Formula	Space group	Case	Theory	Result	experimental value
PbSb2O6-type MnSb2O6	-	-	r2SCAN+U+rVV10	volume 12.1 Å³ per atom	volume = 12.16 Å³/atom (298 K, diffraction)
tetragonal Cs3Tl2Cl5	I4/m, #87	-	r2SCAN+rVV10	volume 31.3 Å³ per atom	-
RbYbSe2	R-3m	-	r2SCAN+rVV10	net magnetic moment μ 0.00 Bohr magnetons per atom	-
HgPdV2S4	C2/m	double counting: fixed, kelvin: 600	PBEsol+DMFT at 600 K with a fixed double counting, paramagnetic	gap in the paramagnetic DMFT spectral function 0.0 eV; m*/m_DFT from DMFT 2.4; γ per formula unit (DMFT) 38.5 mJ/(mol K²); maximum persistent local magnetic moment along one axis in the paramagnetic state (DMFT) 1.3 μB; largest single-axis instantaneous local moment from dynamical mean-field theory 2.15 μB	-
orthorhombic Sr2GeP4	Fdd2, #43	-	DD-r2SCANH with spin-orbit coupling	calculated VBM–CBM gap 0.29 eV	-
PbFCl-type LaSF	-	-	G0W0@r2SCAN	min. E_g^dir (G0W0, r2SCAN start) 3.06 eV; lowest direct bandgap relative to the fundamental bandgap (one-shot GW from r2SCAN) 0.00 eV	band gap = 2.8 eV (optical absorption edge)
AlTaO4	C2/m	-	HSE06	calculated smallest valence-to-conduction band separation at the same k-point 6.14 eV; density ρ 6.42 g cm⁻³; decomposition energy (negative if stable) -28 meV per atom	AlTaO4 (alumotantite, Pbcn): density = 7.47 g/cm³
tetragonal YNbO4	I4_1/amd, #141	-	HSE06	calculated smallest valence-to-conduction band separation at the same k-point 5.69 eV	YNbO4 (C2/c): band gap = 4.4 eV (transmittance)
tetragonal Tl2BeGeTe4	I-42m, #121	-	r2SCAN+rVV10	formation enthalpy -0.28 eV/atom	-
orthorhombic Li7Cr3O10	Fddd, #70	-	r2SCAN	volume 8.3 Å³ per atom	-
corundum-type Ga2O3	-	-	an optimally tuned hybrid (PBE-based, with a spin-orbit correction)	calculated smallest vertical gap minus fundamental gap at the optimally tuned hybrid level 0.24 eV	-
tetragonal Ba2CuFeO6	P4/mmm, #123	-	r2SCAN	density ρ 6.62 g cm⁻³; cohesive energy 4.81 eV/atom; N(E_F) 0.539 per eV per atom	-
KCaO6(O2)	I-4c2	compare: mixture	PBE	equilibrium volume V_0 (GGA-PBE) 18.09 Å³ per atom; formation energy (DFT-PBE) -0.780 eV/atom; largest local magnetic moment in PBE 0.29 μB	-
Ca2FeGaO5F	Cc	-	r2SCAN+U	volume 11.0 Å³ per atom	-
hexagonal Lu3IrAu2In3	P-62m, #189	NSP calculation	r2SCAN	formation enthalpy -0.80 eV/atom	-
hexagonal LuCuSi	P-6m2, #187	-	r2SCAN	bulk modulus B 103 GPa	-
orthorhombic MnO2	Pbcn, #60	-	PBEsol+U	I_IR of the most intense line 1262 km/mol per formula unit; volume-normalised total infrared band strength 160.30 km/mol per Å³; strength of the most intense infrared absorption line normalised to the summed strength of all lines 29 %; highest Γ-point phonon frequency without LO–TO splitting 726 1/cm	MnO2 (lambda, delithiated spinel, Fd-3m): highest zone-centre phonon = 640 cm⁻¹ (powder, ex situ Raman mapping)
Sr2As2Te	I4/mmm	-	PBE	net magnetic moment μ 0.00 Bohr magnetons per atom	-
half-Heusler FeTiTe	-	-	r2SCAN	density ρ 7.70 g cm⁻³; decomposition energy (negative if stable) 150 meV per atom; cohesive energy 4.28 eV/atom	-
cubic K3AsO4	I-43m, #217	-	HSE06	net magnetic moment μ 0.00 Bohr magnetons per atom	-
K4ScCr2F12	Fdd2	-	r2SCAN+U	net magnetic moment μ 0.00 Bohr magnetons per atom	-
monoclinic MnWO4	C2/m, #12	-	r2SCAN+rVV10	largest atom-resolved magnetic moment 3.27 μB; saturation magnetization 0.00 T; magnitude of the spin polarisation of the Fermi-level density of states 0.0 %; energy of the lowest non-ferromagnetic order relative to the ferromagnetic state -43 meV per magnetic atom	MnWO4 (P2/c): ordered moment = 4.6 μB (for Mn, at a low temperature, by neutron powder diffraction, on a polycrystal)
Na2BiSb	P4/mmm	-	r2SCAN+rVV10	calculated VBM–CBM gap 0.00 eV	-
orthorhombic YRhIn	Pnma, #62	-	PBE	formation enthalpy -0.75 eV/atom	-
YIn	P4/mmm	no spin	r2SCAN	density ρ 6.41 g cm⁻³; cohesive energy 3.87 eV/atom; N(E_F) 0.51 per eV per atom	-
La2IrPtAs2	P-3m1	-	r2SCAN	volume 22.4 Å³ per atom	-
monoclinic Pb2Hg3CrO8	P2_1/c, #14	-	r2SCAN+rVV10	bulk modulus B 51 GPa	-
trigonal PaPtSi	P3m1, #156	-	r2SCAN	density ρ 12.89 g cm⁻³; cohesive energy 6.60 eV/atom; N(E_F) 0.867 per eV per atom	-
hexagonal SrIn2P2	P6_3/mmc, #194	-	PBE	density ρ 4.68 g cm⁻³; decomposition energy (negative if stable) -52 meV per atom; cohesive energy 3.26 eV/atom	-
rhombohedral Ta5As3Te4	R3m, #160	-	r2SCAN+rVV10	net magnetic moment μ 0.00 Bohr magnetons per atom	-
Tl3ScF6	Cc	-	r2SCAN	volume 18.4 Å³ per atom	-
KBaBiCl6	Pc	-	r2SCAN with spin-orbit coupling	r2SCAN spin splitting at the valence band maximum 0.000 meV; r2SCAN Rashba coefficient α_R at the valence band maximum 0.01 eV Å; conduction-band-edge spin splitting calculated with r²SCAN 1 meV; r2SCAN Rashba coefficient α_R at the CBM 0.04 eV Å; valley splitting at the valence band maximum (r2SCAN) 0.000 meV	-